tetragonal Si2CGe (P-4m2, No. 115) was studied in PBEsol, where its volume equals 15 Å³ per atom.
Within MACE-MPA-0 (machine-learned potential), rhombohedral Cd2BiTaO6 (R-3, No. 148) (-1% (0001) biaxial strain) is found to have a volume of 14 Å³ per atom.
Within PBEsol, CaBaHfZrO6 (Pm) (+2% uniaxial strain along [100]) is found to have a volume of 14 Å³ per atom.
Within PET-OMat-S (machine-learned potential), Cr (Im-3m) is found to have a volume of 12 Å³ per atom. In experiments on Cr (Im-3m), the volume is 11.99 Å³/atom (diffraction).
orthorhombic magnesium selenate (MgSeO4) (Cmcm, No. 63) was studied in PBEsol, where its volume equals 12 Å³ per atom.
trigonal ordered InSe0.5S0.5 (P-3m1, No. 164) was studied in PET-OMAD-S+D3(BJ) (machine-learned potential), where its volume equals 26 Å³ per atom.
Within PET-MAD-S 1.6 (machine-learned potential), HfNb2WN4 (Pmm2) (+1.5% biaxial strain in the (001) plane) is found to have a volume of 11 Å³ per atom.
trigonal PdPtSbBi (P3m1, No. 156) was studied in PBE, where its volume equals 22 Å³ per atom.
Within SevenNet-l3i5 (machine-learned potential), InGaN2 (P3m1) (-1% uniaxial strain along [11-20]) is found to have a volume of 14 Å³ per atom.
Within LDA, orthorhombic WTiO4 (Cmmm, No. 65) is found to have a volume of 11 Å³ per atom.
monoclinic CuAl7 (C2/m, No. 12) (at a pressure of 6 GPa) was studied in MACE-MPA-0 (machine-learned potential), where its volume equals 15 Å³ per atom.
tetragonal WSiC2 (I-42d, No. 122) (+1% (001) biaxial strain) was studied in PBEsol, where its volume equals 12 Å³ per atom.
monoclinic SrCuOS (Pm, No. 6) was studied in MACE-MPA-0 (machine-learned potential), where its volume equals 18 Å³ per atom.
Within PBE+D3(BJ), TiSSe (Imm2) is found to have a volume of 20 Å³ per atom.
orthorhombic W5Nb (Cmmm, No. 65) was studied in r²SCAN, where its volume equals 16 Å³ per atom.
tetragonal ordered CdS0.5Se0.5 (P4/mmm, No. 123) was studied in PET-OMat-S (machine-learned potential), where its volume equals 22 Å³ per atom.
monoclinic ordered Na0.5Li0.5Ta0.5Nb0.5O3 (C2, No. 5) (-1.5% axial strain in the [001] direction) was studied in PBE, where its volume equals 13 Å³ per atom.
Within PBE, PtHgPb4 (I422) is found to have a volume of 27 Å³ per atom.
Within PET-OMat-S (machine-learned potential), orthorhombic ordered Ga0.75Al0.25As (Amm2, No. 38) (at a pressure of 8 GPa) is found to have a volume of 21 Å³ per atom.
Within PBEsol, rhombohedral GaInO3 (R32, No. 155) (+0.75% axial strain in the [0001] direction) is found to have a volume of 11 Å³ per atom. In experiments on unstrained GaInO3 (P63/mmc), the volume is 11.42 Å³/atom (diffraction).
monoclinic ordered Mg0.5Zn0.5O (C2/m, No. 12) was studied in LDA, where its volume equals 9 Å³ per atom.
Within PET-OMat-S+D3(BJ) (machine-learned potential), tetragonal germanium tetrafluoride (GeF4) (I4/mmm, No. 139) is found to have a volume of 13 Å³ per atom. Experiment gives GeF4 (I-43m) a volume of 16.50 Å³/atom (diffraction).
WZrS2Te2 (P-6m2) was studied in PBE+D3(BJ), where its volume equals 21 Å³ per atom.
wurtzite SiGe (P63mc) (+1.2% biaxial strain in the (0001) plane) was studied in GFN1-xTB (tight binding), where its volume equals 24 Å³ per atom.